Calculated properties

## potassium tantalum niobium oxide (K₂TaNbO₆) [#123], external pressure of 15 GPa
HSE06@PBE results
theoretical Eg: 3.6 eV
experimental value: KTa0.5Nb0.5O3 (alloy) at ambient pressure: band gap = 3.6 eV

## yttrium indium nitride (YInN₂) [#123]
DFT-PBEsol results
Hill shear modulus: 107.8 GPa
Young's modulus (Voigt–Reuss–Hill average): 265.9 GPa
C11: 321.2 GPa
C12: 79.33 GPa
C13: 99.33 GPa
C33: 300.7 GPa

## zirconium titanium nitride (ZrTi₆N₇) [#166], uniaxial strain ∥ [11̄00]: +1.5%
DFT-PBE results
lattice parameter c: 51.94 Å
ρ_calc: 5.641 g/cm3
mean nearest-neighbour distance: 2.140 Å
minimum first-shell coordination distance d_min of Zr: 2.253 Å
distance from Zr to its farthest first-shell neighbor: 2.263 Å
strain averaged over the two transverse directions: -0.363 %

## chromium indium nitride (Cr₃InN₄) [#221]
DFT (LDA) results
remark: not the ground state
E_form: -0.2 eV atom⁻¹

## scandium aluminum oxide (ScAlO₃) [#161]
MACE-MPA-0 (machine-learned potential) results
mean atomic volume: 10 A^3/atom
experimental value: ScAlO3 (Pnma): volume = 9.30 Å³/atom (diffraction)

## LiAgCSe3 [Cc]
revPBE results
remark: doubtful
mh* (harmonic average over directions): 1.028 m0

## ordered In₀.₅Sc₀.₅N [#123], fixed YScN₂ cell
DFT-PBEsol results
remark: doubtful: the gap is so narrow that the bands may be crossed or inverted
theoretical lowest direct bandgap: 0.284 eV

## gold indium arsenide (Au₂InAs) [#31]
DFT (LDA) results
E_form: 0.0 eV atom⁻¹

## HfSSe [#156]
DFT (LDA) results
theoretical Eg: 0.4 eV

## VCrCl6, sheet, +0.5% uniaxial strain in its plane, at right angles to a shortest lattice vector
DFT-PBEsol results
WF: 5.8 eV

## rutile VO₂ [#136]
PW91 results
average DOS within approximately ±0.2 eV of the Fermi level: 0.496 states/eV per atom
spin polarization near the Fermi level: 87.85 %
largest single-site spin moment (m_max): 0.987 Bohr magnetons

## TiCo₆SiGe₅ [#183]
DFT (LDA) results
theoretical Eg: 0.0 eV

## TaFeLaKO₆ [#99]
r²SCAN+rVV10 results
remark: not the ground state
net magnetic moment μ: 0.5 μB/atom

## Al₃In₅N₄P₄ [#156], +1% isotropic strain within the (0001) plane
DFT-PBE results
cell length a: 3.784 Å
lattice parameter c: 24.61 Å
ρ_calc: 4.544 g/cm3
mean nearest-neighbour distance: 2.224 Å
minimum first-shell coordination distance d_min of In: 2.178 Å
distance from In to its farthest first-shell neighbor: 2.472 Å

## zinc-blende AlAs [F-43m]
DFT-r2SCAN results
theoretical Eg: 1.8 eV
experimental value: band gap = 2.16 eV (cubic, indirect)

## Sc3GaAl2N6 [Amm2]
DFT-PBEsol results
average electron effective mass: 0.62 m0

## NaNbO3 [Amm2]
DFT-PBEsol results
remark: doubtful
frequency of the lowest Γ-point optical mode (negative values denote imaginary frequencies): 54.00 cm^-1

## PdNi3Sn2Si2 [Pm]
DFT-PBEsol results
cell length a: 5.271 Å
unit cell dimension b: 3.628 Å
lattice parameter c: 6.294 Å
ρ_calc: 7.949 g/cm3
mean nearest-neighbour distance: 2.361 Å
interaxial angle β in the conventional cell: 90.33 deg

## WMoO6, sheet, +0.75% biaxial strain in its plane
PBEsol+U results
theoretical lowest direct bandgap: 1.257 eV

## Ca₂SO [#123]
DFT-PBEsol results
mean atomic volume: 18 A^3/atom

## L12 Zn₃Mn [#221], AFM, alternating (001) planes
DFT-PBEsol results
remark: doubtful: it includes the strain energy of another functional's geometry
energy relative to the FM-initialized state: -41.81 meV per Mn atom

## ilmenite-type TiNiO₃, +2.4% strain along [11̄00], no Poisson relaxation
DFT-PBE results
mean nearest-neighbour distance: 1.926 Å
minimum first-shell coordination distance d_min of Ni: 2.063 Å
distance from Ni to its farthest first-shell neighbor: 2.125 Å

## zinc telluride (ZnTe), uniaxial strain ∥ [001]: -0.8%
DFT-PBE results
remark: without LO-TO splitting
highest optical phonon frequency at Γ: 170 cm^-1
experimental value: unstrained ZnTe (zinc blende, F-43m): highest zone-centre phonon = 177 cm⁻¹ (single crystal, 300 K, off-resonance Raman)

## NbTaLiKO₆ [#146]
PW91 results
E_form: -2.7 eV atom⁻¹

## europium tin titanium oxide (Eu₂SnTiO₆) [#123]
DFT-HSE06 results
largest single-site spin moment (m_max): 6.700 Bohr magnetons

## cesium yttrium titanium oxide (CsYTi₂O₆) [#123], external pressure of 10 GPa
RPBE results
theoretical lowest direct bandgap: 1.870 eV

## cubic WO₃
DFT-PBE results
mean atomic volume: 14 A^3/atom
experimental value: WO3 (P21/c): volume = 13.22 Å³/atom (diffraction)

## intermetallic PdNi₂ [#139], treated as non-magnetic
WC results
remark: doubtful: it includes the strain energy of another functional's geometry
total energy minus that of the run with ferromagnetic starting moments: 58.91 meV per Ni atom

## manganese silicide (MnSi) [#221]
DFT (LDA) results
remark: doubtful: it includes the strain energy of another functional's geometry
energy relative to the P213 phase: 87.40 meV per atom

## ordered Sn₀.₂₅Ge₀.₇₅O₂ [#12]
DFT-PBEsol results
theoretical lowest direct bandgap: 0.812 eV

## CSi₂O₆ [#5]
GW (G₀W₀@PBE) results
theoretical lowest direct bandgap: 9.363 eV

## intermetallic MnFe₂Ni₉ [#164]
PET-OMat-S (machine-learned potential) results
bulk modulus B: 179 GPa